First-principles data

Task: estimate the r2SCAN+rVV10 result for Y2HgSe4 (space group Fd-3m).
Answer: volume 28.6 Å³/atom

Task: estimate the r²SCAN result for PbZr(BO3)2 (space group R-3).
Answer: volume 12.4 Å³/atom

Task: estimate the r2SCAN+rVV10 result for Li2PbBr4 (space group P4/mmm).
Answer: volume 28.4 Å³/atom

Task: estimate the r²SCAN result for RbKTbNbO5 (space group P4/nmm).
Answer: volume 16.3 Å³/atom

Task: estimate the r²SCAN result for LuLF (space group I4_1/a).
Answer: volume 11.4 Å³/atom

Task: estimate the r²SCAN result for the strontium copper platinum oxide Sr2CuPtO6 (space group I4/m).
Answer: volume 12.1 Å³/atom

Q: What does PBE give for the hafnium nickel germanide HfNiGe (space group Pnma)?
A: The volume is 15.5 Å³/atom.

Q: What does PBE give for τ-MnAl (space group P4/mmm)?
A: The volume is 13.2 Å³/atom.

Q: What does PBEsol give for intermetallic ThIn (space group I4/mmm)?
A: The volume is 27.3 Å³/atom.
Experimentally, ThIn (Pbcm) has a volume of 29.22 Å³/atom (diffraction).

Task: estimate the PBE result for the sodium lithium oxide Na5LiO3 (space group C2/m).
Answer: volume 13.7 Å³/atom

Task: estimate the r²SCAN result for the lead copper rhenium oxide Pb2CuReO6 (space group P-1).
Answer: volume 17.6 Å³/atom

Task: estimate the r²SCAN result for BaSrThHfO6 (space group R3).
Answer: volume 16.0 Å³/atom